Computed values

Formula; Space group; System; experiment; Functional; Result
tetragonal CWZr; #132; -; -; GGA-PBEsol; mean atomic volume 13 Å3/atom
gamma-germanium nitride; #227; -; -; GGA-PBEsol; theoretical band gap Eg 2.1 eV
FeCo2CSn; P4/mmm; -; -; GGA-PBE; "ρ_calc 8.848 g cm⁻³; average nearest-neighbor distance 2.082 Å; lattice parameter a 3.839 Å; c-axis length 3.876 Å; ⟨d⟩ from the Co site to its 2 NNs 1.920 Å"
tetragonal GaIn₂Sb₃; #119; -; -; GGA-PBEsol; bulk modulus B 45 GPa
4H-SiC; P63mc; +4.5% biaxial strain in the (0001) plane, other dimensions held; unstrained SiC (4H, P63mc): static permittivity = 9.7 (300 K); GGA-PBEsol; εs 11
monoclinic HgS₂Se₂Zn₃; #8; -; -; r2SCAN meta-GGA; me* 0.12 mₑ
cubic Ba₂O₆TiZr; #225; at 10 GPa; -; r2SCAN meta-GGA; mean atomic volume 13 Å3/atom
TlHClF; Ima2; -; -; HSE06 hybrid DFT; theoretical Eg^dir 3.749 eV
monoclinic Mg₄O₇Zn₃; #8; +3% uniaxial strain along [001], other dimensions held; -; GGA-PBEsol; "E(ε) − E(0) 8.121 meV per atom; uniaxial stress (+ tensile, − compressive) 9.396 GPa"
AuTe2I; Pmma; -3% biaxial strain in the (010) plane; -; r2SCAN meta-GGA; theoretical band gap Eg 0.0 eV
cubic CrCs₂F₆Na; #225; -; -; GGA-PBE; "polycrystalline shear modulus in the Voigt-Reuss-Hill approximation 17.24 GPa; aggregate Young's modulus Y (VRH) 44.63 GPa; C11 50.75 GPa; C12 28.90 GPa; C44 23.40 GPa; largest on-site spin moment 2.809 μB"
Cd3SSe2; Immm; -; -; rev-vdW-DF2; mean atomic volume 23 Å3/atom
cubic strontium titanate; #221; -0.75% biaxial strain in the (111) plane; unstrained SrTiO3 (Pm-3m): volume = 11.91 Å³/atom (diffraction); rigid-ion Morse (force field); mean atomic volume 12 Å3/atom
orthorhombic GaHf₂Pt; #47; -; -; MACE-MPA-0 (machine-learned potential); θD^el 231.4 K
trigonal AlAsGa₃Sb₃; #156; -; -; GGA-PBEsol; density of states N(E) averaged over approximately EF ± 0.2 eV 0.036 states/eV per atom
hexagonal MoN₂Zr; #187; -; -; GGA-PBEsol; formation energy per atom -1.1 eV/atom
HfNb7N8; P2/m; -; -; WC; formation energy per atom -1.5 eV/atom
tetragonal O₅TaV; #107; -; -; r2SCAN meta-GGA; theoretical Eg^dir 0.412 eV
Zr2Ta3C5; R-3m; -; -; GGA-PBEsol; "lattice parameter a 3.201 Å; c-axis length 39.28 Å; ρ_calc 11.23 g cm⁻³; average nearest-neighbor distance 2.251 Å; shortest Ta–X distance (X in the first shell) 2.226 Å; longest Ta–X distance (X = first-shell neighbor) 2.242 Å"
SnSi5Ge6; Cm; +1% uniaxial strain along [010], other dimensions held; -; GGA-PBEsol; me* 0.28 mₑ
perovskite BaZrS3; Pnma; +3% biaxial strain in the (010) plane; -; GGA-PBEsol; "longest Ba–X distance (X = first-shell neighbor) 3.472 Å; strain perpendicular to the (010) plane -1.717 %"
rhombohedral Sb2Se3; R-3m; -; Sb2Se3 (phase not stated): band gap = 1.2 eV (direct, approximate value); r2SCAN+D4; theoretical band gap Eg 0.2 eV
rhombohedral HgS₅Zn₄; #160; +1% uniaxial strain along [1-100], other dimensions held; -; GGA-PBEsol; "E(ε) − E(0) 0.586 meV per atom; uniaxial stress (+ tensile, − compressive) 1.144 GPa"
niobium disulfide; -; 2D sheet; -; GGA-PBEsol; workfunction 6.1 eV
W2Rh2C; R-3m; -; -; GGA-PBEsol; formation energy per atom -0.1 eV/atom
Cu2O; Pn-3m; -3% uniaxial strain along [111]; unstrained Cu2O (Pn-3m): band gap = 2.17 eV; GGA-PBEsol; theoretical Eg^dir 0.508 eV
PdIn2Si2; P-3m1; -; -; DFT-LDA; mean atomic volume 20 Å3/atom
rhombohedral Al₂AsP; #160; +3% uniaxial strain along [0001], other dimensions held; -; HSE06@PBE; theoretical band gap Eg 2.0 eV
monoclinic sodium bismuth titanate; #12; -; -; GGA-PBE; formation energy per atom -2.4 eV/atom
orthorhombic germanium dioxide; #20; -; GeO2 (rutile, P42/mnm): band gap = 4.68 eV; HSEsol; theoretical Eg^dir 5.106 eV
hexagonal COZr₂; #194; -; -; r2SCAN meta-GGA; formation energy per atom -2.0 eV/atom
orthorhombic AsGa₄P₂Sb; #25; -; -; GW (G0W0 from PBE); theoretical Eg^dir 0.938 eV